formula	symmetry	case	theory	remark	result	measured
B3 Ga1 Sb4	Amm2	-	rev-vdW-DF2	doubtful: the gap is so narrow that the bands may be crossed or inverted	theoretical smallest direct gap 0.173 eV	-
Ge5Si3	P3m1	-2.4% uniaxial strain along [11-20]	PBEsol0	-	theoretical band gap 1.14 eV	-
Ba2 Se6 Ti1 Zr1	P-3m1	-	PET-OMAD-S (machine-learned potential)	without LO-TO splitting	top optical phonon 318 cm⁻¹	-
Ni3 Pt1	R-3m	spins alternating (11-20) planes	DFT (PBEsol)	-	theoretical band gap 0.00 eV	-
S3 Se1 Sn1 Zr1	P3m1	at 3 GPa	GLLB-SC	-	theoretical smallest direct gap 1.948 eV	-
magnesium metagermanate	I4/mcm	at 10 GPa	PBE+D3(BJ)	-	theoretical smallest direct gap 2.800 eV	MgGeO3 (Pbca) at ambient pressure: optical gap = 5.68 eV (polycrystal, 295 K, diffuse reflectance)
Ag1 Au6 Rb1 S4	Cm	-1% uniaxial strain along [010]	PET-OMat-S (machine-learned potential)	-	volume 27.4 Å³ per atom	-
Mo1 O10 V2 W1	P-4	+2% uniaxial strain along [100], other dimensions held	DFT (PBEsol)	doubtful: the k-mesh, or the interpolation on it, may be too coarse	net moment 0.13 μB per atom	-
InZn3	Pmm2	-	MACE-MPA-0 (machine-learned potential)	-	energy of formation 0.09 eV per atom	-
tellurium(IV) fluoride	P212121	+3% shear strain between [001] and [010]	HSE06@PBE	-	theoretical band gap 5.18 eV	-
Al4Te2SeS	P3m1	at 2 GPa	GW (G₀W₀@PBEsol)	-	theoretical band gap 1.35 eV	-
Ge1 O2 Sn1	P4mm	-	rev-vdW-DF2	-	lattice constant a 3.724 Å; lattice constant c 4.618 Å; density 5.791 g/cm³; mean distance to the nearest neighbour 2.136 Å	-